DFT (PBEsol) run on chalcopyrite copper aluminum sulfide, at a pressure of 8 GPa (remark: without LO-TO splitting) finished: highest zone-center phonon frequency = 485 cm⁻¹ [experiment: CuAlS2 (I-42d) at ambient pressure: highest zone-centre phonon = 446 cm⁻¹ (single crystal, 300 K, Raman scattering)]
SevenNet-0 (machine-learned potential) run on L21 AlCo2Fe, uniaxial [111] strain of -1.5% finished: volume = 12 Å³ per atom
HSE12s run on NSnTi2 in P63/mmc, hexagonal finished: calculated band gap = 0.0 eV
DFT (PBEsol) run on MgPb3Sn2Se6 in P3m1 finished: volume = 26 Å³ per atom
GFN1-xTB (tight binding) run on Pb3SeTe2 in P-3m1, trigonal finished: volume = 29 Å³ per atom
PET-MAD-S 1.6 (machine-learned potential) run on Na2TiF6 in P-31m finished: bulk modulus = 50 GPa
PET-OMAD-S (machine-learned potential) run on Ge3Pb in C2/m, monoclinic finished: shear modulus (Hill average) = 22.04 GPa, Young's modulus (Hill average) = 57.42 GPa, highest zone-centre vibration of the computed cell = 261.9 cm⁻¹, Poisson's ratio (Hill average) = 0.303, longitudinal speed of sound in a polycrystal = 3.457 km/s, transverse speed of sound in a polycrystal = 1.839 km/s
PET-MAD-S 1.6 (machine-learned potential) run on CaMgSe2 in R-3m finished: formation energy = -1.9 eV per atom
SevenNet-l3i5 (machine-learned potential) run on yttrium oxyorthogermanate in Cmc21, orthorhombic, (001)-plane biaxial strain: +2% finished: volume = 14 Å³ per atom [experiment: unstrained Y2GeO5 (C2/c): volume = 14.09 Å³/atom (300 K, diffraction)]
HISS run on Au2MoPt2 in P-3m1, trigonal, uniaxial [1-100] strain of +1% finished: volume = 16 Å³ per atom
r2SCAN meta-GGA run on NiPdTi5V in Pmm2, orthorhombic finished: density of states within about 0.2 eV of the Fermi level = 1.040 states/eV per atom
GFN1-xTB (tight binding) run on ordered Sn0.5Ge0.125Si0.375 in R3m, rhombohedral (remark: without LO-TO splitting) finished: highest zone-center phonon frequency = 364 cm⁻¹
WC run on orthorhombic cesium lead tribromide, uniaxial [010] strain of -1.6% finished: calculated band gap = 2.9 eV
PBEsol+DMFT run on F6FeSc in R-3, rhombohedral, constrained to the FeAuF6 lattice finished: calculated band gap = 6.2 eV
PET-OMat-S (machine-learned potential) run on InGa2Al2As5 in Cm finished: elastic Debye temperature = 313.6 K
SevenNet-0 (machine-learned potential) run on InRe in P6/mmm, hexagonal, constrained to the MnIn lattice finished: lowest optical phonon at the zone centre (negative if imaginary) = -47.67 cm⁻¹
HSE06 hybrid DFT run on CsErS2 in R-3m, rhombohedral, +2.4% (0001) biaxial strain, out-of-plane dimension fixed (remark: doubtful: the run may have ended in a false, metastable or unconverged electronic or spin state) finished: largest spin moment on one atom = 2.910 μB
MACE-MPA-0 (machine-learned potential) run on NaPZn in P63/mmc, hexagonal finished: bulk modulus = 44 GPa
DFT (PBEsol) run on Cd2SrWO6 in C2/m finished: formation energy = -1.9 eV per atom
PET-OMAD-S+D3(BJ) (machine-learned potential) run on Ag4TiS4 in I-42m (remark: without LO-TO splitting) finished: highest zone-center phonon frequency = 406 cm⁻¹
r2SCAN meta-GGA run on B2 iron monoaluminide finished: volume = 12 Å³ per atom [experiment: volume = 12.32 Å³/atom (diffraction)]
DFT (PBEsol) run on Co2FeLa in R-3m, rhombohedral finished: net magnetic moment = 0.7 μB per atom
r2SCAN meta-GGA run on F3Na3O3Te in R3, rhombohedral, at a pressure of 12 GPa finished: volume = 11 Å³ per atom
CHGNet 0.3.0 (machine-learned potential) run on rock-salt LaO in Fm-3m, +3% biaxial strain in the (001) plane finished: energy relative to the unstrained cell = 12.23 meV/atom, mean in-plane stress, positive in tension = 3.481 GPa
vdW-DF-cx run on nickel orthovanadate in P-1, triclinic finished: net magnetic moment = 0.3 μB per atom
r2SCAN meta-GGA run on LaNNi in P42/mmc, tetragonal finished: formation energy = -1.0 eV per atom
PBEsol+SOC run on Co9TaTi2 in P-3m1, trigonal (remark: doubtful: it includes the strain energy of another functional's geometry) finished: energy of mixing from TiCo3 and TaCo3 in the Pm-3m structure = -8.929 meV/atom
DFT (PBEsol) run on Ga2Se3TeZn in P1, triclinic finished: formation energy = -0.5 eV per atom
DFT (PBEsol) run on Na2Ga2OSe3 in C2, -0.5% uniaxial strain along [010] finished: lowest optical phonon at the zone centre (negative if imaginary) = 60.10 cm⁻¹, mean electronic relative permittivity = 5.326, long-wavelength refractive index (mean over directions) = 2.308
BLYP run on TiTaCd2 in P4/mmm (remark: doubtful: it includes the strain energy of another functional's geometry) finished: formation energy = 0.2 eV per atom
HSE06 hybrid DFT run on TaNb3C2P2 in P3m1 finished: volume = 13 Å³ per atom
r2SCAN meta-GGA run on C11b AlCr2, (110)-plane biaxial strain: +0.8% finished: strain normal to the (110) plane = -0.490 %